Simulation summary

Q: What does r2SCAN give for orthorhombic silver selenide [Cmcm]?
A: The cell volume per atom is 19 A^3/atom.
When Ag2Se (P212121) is measured, the volume is 19.80 Å³/atom (diffraction).

Q: What does r2SCAN give for tetragonal Ba2Pt3AgZn4 [P-4m2]?
A: The unscreened free-electron (Drude) plasma energy is 3.88 eV, the minimum Drude plasma frequency over polarization directions is 2.99 eV, the lowest plasmon energy is 19.89 eV, the LSPR quality factor −ε′/ε″ (λ = 633 nm) is 0.51, the total solar absorptance of an opaque surface is 39 % and the visible light transmittance of a 10 nm film is 32 %.

Task: estimate the r2SCAN result for rhombohedral CoTi3Se6 [R-3].
Answer: plasma frequency 1.75 eV, root-mean-square Fermi velocity 2.30 ×10⁵ m/s, product of resistivity and mean free path 39.8 ×10⁻¹⁶ Ω m², lowest free-carrier plasma energy 0.95 eV, Drude plasma energy (maximum over directions) 2.03 eV and ρ × λ (best axis) 30.1 ×10⁻¹⁶ Ω m²

Task: estimate the r2SCAN+rVV10 shifted to the HSE06 gap result for monoclinic NH4HS2O7 [P2_1/c].
Answer: long-wavelength refractive index 1.55, high-frequency dielectric constant 2.40, refractive index at 589 nm 1.56, birefringence Δn at long wavelengths 0.029, 589 nm birefringence 0.030 and Abbe number (νd) 81

Q: What does r2SCAN give for monoclinic Mg4PtSn [C2/c]?
A: The Im ε_inter at ħω = 0.5 eV is 76, the Im ε_inter at ħω = 0.75 eV is 52, the Im ε_inter at ħω = 1 eV is 38, the Im ε_inter at ħω = 1.25 eV is 32, the Im ε_inter at ħω = 1.5 eV is 32 and the Im ε_inter at ħω = 2 eV is 23.

Q: What does r2SCAN give for tetragonal Ti2VSi2 [P4/mbm]?
A: The cell volume per atom is 14 A^3/atom.

Task: estimate the r2SCAN result for orthorhombic Yb2PdGe6 [Cmce].
Answer: unscreened free-electron (Drude) plasma energy 2.21 eV, minimum Drude plasma frequency over polarization directions 1.83 eV, lowest plasmon energy 15.49 eV, total solar absorptance of an opaque surface 47 %, visible light transmittance of a 10 nm film 20 % and spectral width of the indefinite-permittivity range 0.00 eV

Q: What does r2SCAN+U+rVV10 give for rhombohedral Cs4MnBr6 [R-3c]?
A: The 5p-projected electron count per Cs site in the occupied bands is 6.0, the mean energy of the filled cesium 5p states measured from the valence band edge is -6.90 eV, the 3d-projected electron count per Mn site in the occupied bands is 5.2, the mean energy of the filled manganese 3d states measured from the valence band edge is -2.95 eV, the 4p-projected electron count per Br site in the occupied bands is 5.7 and the mean energy of the filled bromine 4p states measured from the valence band edge is -1.21 eV.

Task: estimate the r2SCAN with spin–orbit coupling result for cubic Cr2MnFe [F-43m].
Answer: magnetization due to electron spin 0.70 T

Task: estimate the r2SCAN+rVV10 result for cubic InTa4Te4Se4 [F-43m].
Answer: volume scaling exponent of the magnetic moment 0.78 and K 62.9 GPa

Task: estimate the r2SCAN shifted to the HSE06 gap result for Fr3La(PO4)2 [P-3m1].
Answer: long-wavelength refractive index 1.72, high-frequency dielectric constant 2.95, refractive index at 589 nm 1.74, birefringence Δn at long wavelengths 0.026, 589 nm birefringence 0.028 and Abbe number (νd) 56

Task: estimate the r2SCAN result for triclinic Ti2Ta4Nb [P-1].
Answer: elastic stiffness constant C24 -4.0 GPa, elastic stiffness constant C25 -3.6 GPa, elastic stiffness constant C26 0.5 GPa, elastic stiffness constant C34 8.9 GPa, elastic stiffness constant C35 2.0 GPa and elastic stiffness constant C36 -1.5 GPa

Task: estimate the r2SCAN result for orthorhombic BaNiZn3 [Cmcm].
Answer: 5p-projected electron count per Ba site in the occupied bands 6.0, centroid of the occupied Ba 5p PDOS (EF = 0) -13.86 eV, 3d-projected electron count per Ni site in the occupied bands 9.1, centroid of the occupied Ni 3d PDOS (EF = 0) -1.64 eV, 3d-projected electron count per Zn site in the occupied bands 10 and centroid of the occupied Zn 3d PDOS (EF = 0) -7.34 eV

Q: What does r2SCAN give for hexagonal NbPtGe [P-62m]?
A: The net magnetization is 0.0 μB per atom.

Q: What does r2SCAN give for tetragonal YSc4Cu5 [P4/mmm]?
A: The ρλ figure of merit along the worst transport axis is 21.8 ×10⁻¹⁶ Ω m².

Q: What does r2SCAN give for TiNiGa [P63/mmc]?
A: The Im ε_inter at ħω = 3 eV is 13 and the Im ε_inter at ħω = 5 eV is 8.9.

Q: What does r2SCAN give for orthorhombic ZrCo2Ga3 [Cmcm]?
A: The maximum sphere-projected spin moment is 0.76 μ_B.

Q: What does r2SCAN give for CsAuSeS2 [C2/c]?
A: The Eg (r2SCAN, no SOC) is 1.86 eV.

Task: estimate the r2SCAN+rVV10 result for monoclinic RbCuPuTe2Se [P2_1/m].
Answer: formation energy -1.1 eV per atom

Task: estimate the r2SCAN result for hcp rhenium [P6_3/mmc].
Answer: avg. Bader vol. (Re) 14.7 Å^3

Q: What does r2SCAN give for Sr8Au2Sn [C2/m]?
A: The strontium 4d density of states at the Fermi energy per eV per strontium atom is 0.48, the gold 5d density of states at the Fermi energy per eV per gold atom is 0.027, the tin 5s density of states at the Fermi energy per eV per tin atom is 0.010 and the tin 5p density of states at the Fermi energy per eV per tin atom is 0.29.

Q: What does r2SCAN give for orthorhombic NbFeRhPt [Pmmm]?
A: The formation energy is -0.5 eV per atom.

Q: What does r2SCAN shifted to the HSE06 gap give for monoclinic pentabismuth heptaoxide nitrate [P2_1/c]?
A: The n(589 nm) at 33° from c is 2.14, the refractive index for 589 nm light polarised parallel to the b-axis is 2.19 and the principal refractive index at 589 nm (52° from a) is 2.20.

Q: What does r2SCAN give for tetragonal Pb6(BP4O16)(PO4) [P-4]?
A: The avg. Bader vol. (Pb) is 22.1 Å^3, the avg. Bader vol. (B) is 1.1 Å^3, the avg. Bader vol. (P) is 2.8 Å^3 and the avg. Bader vol. (O) is 15.4 Å^3.